Simulation summary

compound  space group  system  lab value  method  remark  result
YC6  P63/mmc  neutral C vacancy, 42-atom cell  -  DFT (r2SCAN)  -  density of states N(E) averaged over approximately E_F ± 0.4 eV 0.201 states/eV per atom
Hg2SeTe  R3m  neutral Hg vacancy (next to 3 Se and 1 Te), 28-atom cell  -  DFT-PBEsol  -  average outward relaxation of the first-neighbor shell around the defect -0.166 Å; displacement d_max of the most displaced host atom 0.313 Å
Sc2Ge2Te5  P-3m1  neutral Sc vacancy, 36-atom cell, from the pure elements  -  vdW-DF-cx  doubtful: it includes the strain energy of another functional's geometry  formation energy E_f 4.34 eV
MoReS4  Pm  sheet, 1 layer  -  r2SCAN+rVV10  -  calculated band-gap energy 0.00 eV
ordered Sn0.25Si1.25Ge0.5C  #146  As on the Ge site (next to 3 Si and 1 Sn), site fraction 1/4  -  DFT (r2SCAN)  -  lattice constant a 5.960 Å; c lattice constant 16.79 Å; average of the 4 shortest interatomic distances from the doping site 2.349 Å; atomic volume change ΔΩ/Ω_0 0.001 %
Mg2AsI  #156  neutral vacancy on the I sublattice, supercell of 36 atoms  -  mBJ  -  net spin magnetization integrated over the cell 1 μB; largest atomic spin magnetic moment 0.070 μB
ordered Al0.5Ga0.5As  #8  -  -  MACE-MPA-0 (machine-learned potential)  -  mixing enthalpy with respect to P63mc GaAs and P63mc AlAs -1.861 meV/atom
BiSb3S3Te3  #8  -  -  HSE06@PBE  -  calculated minimum vertical band gap 0.323 eV
ordered Mg0.5Zn0.5O  #59  -  -  DFT-PBEsol  -  V/N 9.5 Å3/atom
Cu2Cd3Sn3O8  #5  neutral vacancy on the O sublattice (next to 1 Cu and 1 Sn), 32-atom simulation cell, with respect to the elemental phases  -  r2SCAN+D3(BJ)-ATM  doubtful: it includes the strain energy of another functional's geometry  formation energy E_f 3.39 eV
Ni(111)  -  slab thickness = 6.1 Å  Ni (Fm-3m): mean surface energy 2.28 J/m² (crystal-vapor)  PET-OMat-S (machine-learned potential)  -  γ_surf 2.06 J/m^2
cubic Rb2SnBr6  -  -  -  DFT-PBEsol  -  formation energy from the elements -1.36 eV/atom
CoAl2O4 spinel  -  Ag on the Co site, site fraction 1/8  -  r2SCAN+rVV10  doubtful: the moment doesn't fit the electron count, so bands are partly filled on this k-mesh  net spin magnetization integrated over the cell 2.528 μB; largest atomic spin magnetic moment 2.529 μB
InN  -  Ti on the In site, site fraction 1/18  -  DFT-PBEsol  -  substitutional energy -3.12 eV
SiSe2  I-42d  -  SiSe2 (Ibam): volume 28.28 Å³/atom (diffraction)  PBEsol+D3(BJ)  doubtful: it relaxed to a cell whose proportions differ from the given one's by over 8%  V/N 23.9 Å3/atom
ordered Mg0.5Cd0.5Cl2  #12  two-dimensional structure, number of layers: 1  -  hybrid DFT (HSE06)  -  EA 3.22 eV